Simulation summary

formula, symmetry, case, measured, functional, remark, result
ordered PbS0.5Se0.5, Amm2, -, "PbS0.5Se0.5 (alloy, Fm-3m): band gap 0.33 eV (300 K)", HSE03, -, calculated lowest direct bandgap 1.332 eV
lead dichloride, -, "two-dimensional crystal, biaxial strain ε∥ = +3%", -, DFT (PBE), -, ionisation energy 7.43 eV
LaO6V2Y, P4/mmm, -, -, DFT (r2SCAN), not the ground state; doubtful, net spin moment 0.40 μ_B/atom
CdO6Sc2Sn, P-6m2, -, -, DFT (LDA), -, GH 31.68 GPa; VRH-averaged elastic modulus E 88.81 GPa; C11 233.8 GPa; C12 199.5 GPa; C13 109.9 GPa; C33 149.5 GPa
TiHf2NbO8, Cmm2, -, -, DFT (PBE), doubtful, "near-Fermi-level density of states (DOS, window half-width ≈ 0.4 eV) 0.318 states/eV per atom; spin polarization ratio near the Fermi energy 64.62 %"
ordered Cs0.5Rb0.5Cl4, Pc, -, -, DFT (PBE), -, lattice constant a 9.405 Å; b lattice parameter 7.578 Å; mass density 2.444 g cm⁻³; average nearest-neighbor distance 2.487 Å; conventional unit cell angle β 112.1 °; d_min(Cs–first shell) 3.497 Å
L12 Au3Pd, -, -, -, DFT (PBEsol), -, bulk modulus B 179 GPa
zirconium(IV) chloride, P2/c, in the SnCl4 lattice, -, PBE+D3(BJ), without LO-TO splitting, maximum zone-center phonon frequency (no LO-TO splitting) 396 1/cm
Al2HfO6Sr, P4/mmm, -, -, DFT (PBE), -, C13 106.4 GPa; C33 350.2 GPa; C44 141.6 GPa; isotropic Poisson ratio (VRH) 0.224; longitudinal wave velocity of the polycrystalline aggregate 7.390 km/s; transverse elastic wave velocity in the polycrystal 4.408 km/s
ordered Sn0.5Si0.5SSe, -, two-dimensional crystal, -, hybrid DFT (HSE06), doubtful, CBM depth below vacuum 5.63 eV
As5Ga5InSb, P3m1, "(0001) biaxial strain, ε = +2.4%", -, DFT (r2SCAN), -, total energy per atom referenced to zero strain 12.41 meV per atom; direction-averaged in-plane stress σip (positive for tension) 3.260 GPa
ordered Ge1.5Si1.5N4, P-6, -, -, rSCAN, -, calculated band gap Eg 3.81 eV
YCd3, Fm-3m, -, -, DFT (r2SCAN), -, lowest optical-branch frequency at the BZ center (negative for an imaginary mode) 95.18 1/cm
NbSe2Ta2Te4, Cm, -0.75% [001] uniaxial strain, -, PBE+D3(BJ), -, V/N 23.4 A^3/atom
ordered Zn0.75Hg0.25Se, Pm, -, -, DFT (PBE), doubtful: it includes the strain energy of another functional's geometry, formation energy from the elements -0.56 eV/atom
SbTeTh, P4/nmm, "(100) biaxial strain, ε = -1%", -, SevenNet-0 (machine-learned potential), -, total energy per atom referenced to zero strain 1.159 meV per atom; direction-averaged in-plane stress σip (positive for tension) -0.604 GPa
YScO3, P63/mmc, -, -, hybrid DFT (HSE06), -, calculated lowest direct bandgap 4.923 eV
Co2Fe2NiPd3, P2/m, -, -, PET-OMat-S (machine-learned potential), -, bulk modulus B 141 GPa
HfTiO4, Pmc21, -0.75% biaxial strain in the (100) plane, "HfTiO4 (orthorhombic, Pbcn): refractive index 2.2 (film, at 550 nm, annealed, XPS Hf:Ti 0.38:0.62)", DFT (PBEsol), -, lowest optical-branch frequency at the BZ center (negative for an imaginary mode) 33.31 1/cm; ε∞ (isotropic average) 3.713; orientationally averaged refractive index in the long-wavelength limit 1.927
AuIn3Sn, Cm, -, -, PET-OMat-S (machine-learned potential), doubtful, GH 6.33 GPa; VRH-averaged elastic modulus E 17.96 GPa; isotropic Poisson ratio (VRH) 0.418; longitudinal wave velocity of the polycrystalline aggregate 2.325 km/s; transverse elastic wave velocity in the polycrystal 0.873 km/s; Debye temperature ΘD from the average sound velocity 99.08 K
In2TeS, Fmmm, "+1.6% biaxial strain in the (001) plane, other dimensions held", -, DFT (PBEsol), -, total energy per atom referenced to zero strain 2.353 meV per atom; direction-averaged in-plane stress σip (positive for tension) 1.098 GPa
ordered PbS0.25Se0.75, P-6m2, -, -, hybrid DFT (HSE06), -, calculated band gap Eg 1.72 eV
ordered Ba0.5Sr0.5TiO3, Pmm2, at a pressure of 9 GPa, "Ba0.5Sr0.5TiO3 (alloy, Pm-3m): smallest direct gap 3.96 eV (film, optical transmittance)", MS2, -, calculated lowest direct bandgap 2.548 eV
ordered W0.5Mo0.5, Cmmm, "(001) biaxial strain, ε = -2.4%", -, MACE-MPA-0 (machine-learned potential), -, total energy per atom referenced to zero strain 32.34 meV per atom; direction-averaged in-plane stress σip (positive for tension) -14.44 GPa